Within r2SCAN, Zr3Ti2Zn3 [#71] is found to have an unscreened plasma frequency of 2.60 eV, a Fermi-surface rms average of v_F of 2.87 ×10⁵ m/s, a ρλ of 21.9 ×10⁻¹⁶ Ω m², a lowest plasma frequency ω_p of 1.43 eV, a ħω_p (max) of 3.13 eV and an electrical resistivity times electron mean free path (ρ·λ) for transport along the best axis of 15.1 ×10⁻¹⁶ Ω m².
PdTe2 (palladium ditelluride) [#64] was studied in r2SCAN+rVV10, where its unscreened plasma frequency equals 4.22 eV, its Fermi-surface rms average of v_F equals 6.24 ×10⁵ m/s, its ρλ equals 18.4 ×10⁻¹⁶ Ω m², its lowest plasma frequency ω_p equals 3.31 eV, its ħω_p (max) equals 4.83 eV and its electrical resistivity times electron mean free path (ρ·λ) for transport along the best axis equals 14.7 ×10⁻¹⁶ Ω m². In the lab, PdTe2 (P-3m1) shows a plasma energy of 4.5 eV (in the basal plane, 10 K, infrared reflectivity).